DFT results

- rhombohedral WPBr (R3m, #160), free-standing 2D crystal, layer count 5: DFT-LDA (remark: doubtful) work function 5.8 eV
- zinc-blende CdTe (F-43m), (110) surface, 4.7 Å film: DFT (PBE) E_surf 0.2 J/m²
- CaCu5-type LaCu5: SCAN (remark: doubtful: it includes the strain energy of another functional's geometry) formation enthalpy -0.2 eV/atom; vs expt.: formation enthalpy = -75.7 kJ/mol, or -0.131 eV/atom (298 K)
- 2H-WS2 (P63/mmc, #194), free-standing 2D crystal, layer count 2: HSE06@PBE electron affinity χ 3.6 eV; vs expt.: WS2 (R3m): electron affinity = 3.62 eV (film, 1 layer, inverse photoemission with UPS)
- argutite (GeO2), (001)-oriented surface, 11.6 Å slab: DFT (PBEsol) ionization potential 6.9 eV
- Th2S3-type Ti2O3 (Pnma), (001) surface, 8.2 Å film: DFT (PBE) E_surf 1.7 J/m²
- diamond cubic Si(110), 7.7 Å layer with hydrogen surface passivation: DFT (PBEsol) (remark: doubtful: it includes the strain energy of another functional's geometry) γ (relative to bulk and molecular H2) 0.180 J/m²
- trigonal Ga3PAs2 (P3m1, #156), Sn dopant on a P site, sublattice concentration 1/4: DFT (PBE) (remark: doubtful: it includes the strain energy of another functional's geometry) ΔE_sub 1.8 eV
- rhombohedral Ni3CuAl4 (R-3m, #166): MS2 DOS near E_F (about ±0.4 eV) 0.326 states/eV per atom
- orthorhombic ordered In0.5Ga0.5S (Pmn21, #31): HSE06@PBE theoretical direct gap E_g,dir 2.595 eV
- zinc-blende GaAs(110), 14.2 Å slab: DFT (PBE) ionization potential 4.9 eV; vs expt.: ionisation energy = 5.47 eV ((110) face)
- ω-Ti: DFT (PBEsol) unit cell dimension a 4.515 angstrom, unit cell dimension c 2.799 angstrom, density 4.825 g/cm^3, average nearest-neighbor distance ⟨d_NN⟩ 2.671 angstrom, minimum distance between any two atoms 2.607 angstrom; vs expt.: a = 4.614, c = 2.832 Å (omega, polycrystal, metastable phase retained after 11 GPa shock, high purity, neutron diffraction); Ti (P63/mmc): density = 4.5 g/cm³ (298 K)
- orthorhombic LiGaSSe (Pmn21, #31), Zn dopant on a Ga site, sublattice concentration 1/8: DFT (PBEsol) (remark: doubtful: the moment doesn't fit the electron count, so bands are partly filled on this k-mesh) total magnetic moment per cell 0.533 μ_B, largest single-site spin moment (m_max) 0.083 μ_B
- trigonal BaSr2Ti3O9 (P3m1, #156): r2SCANh (remark: doubtful: it includes the strain energy of another functional's geometry) enthalpy of mixing ΔH_mix from the R3m end members BaTiO3 and SrTiO3 7.669 meV per atom
- tetragonal PtBi2 (I4/mmm, #139): DFT (PBE) (remark: without LO-TO splitting) highest phonon wavenumber at q = 0 (without LO–TO splitting) 92 cm-1
- CrB-type CaSi(001) (Cmcm, #63), 5.8 Å slab: PBE+D3(BJ) E_surf 1.2 J/m²
- CsKH2F4 (I422): DFT-LDA hole effective mass m_h* harmonically averaged over directions 2.204 m_0, ω_max(Γ) of the simulation cell 1744 cm-1
- trigonal ordered CdS0.5Se0.5(11-20) (P3m1, #156), 6.4 Å slab: DFT (PBE) E_surf 0.3 J/m²
- Fe5CoNi2 (Cmm2), (010) surface, 7.7 Å film: MACE-MPA-0 (machine-learned potential) E_surf 2.3 J/m²
- monoclinic ordered Cd0.5Hg0.5Cl2 (C2/m, #12), free-standing 2D crystal, 1L: PBE+D3 (remark: doubtful: it includes the strain energy of another functional's geometry) formation enthalpy -0.9 eV/atom
- cubic NaBiSe2(001) (Fd-3m, #227), 15.1 Å slab: DFT-LDA theoretical band gap 1.3 eV
- MoPt, (100) film, about 9 Å thick ({0001} on the underlying hexagonal axes): DFT (PBEsol) DOS near E_F (about ±0.2 eV) 0.951 states/eV per atom
- monoclinic ordered InGa0.5Al0.5Se3 (Cm, #8), free-standing 2D crystal, 1L: DFT-LDA theoretical band gap 1.0 eV
- trigonal WSSe (P3m1, #156): MS2 (remark: doubtful: it includes the strain energy of another functional's geometry) formation enthalpy -0.7 eV/atom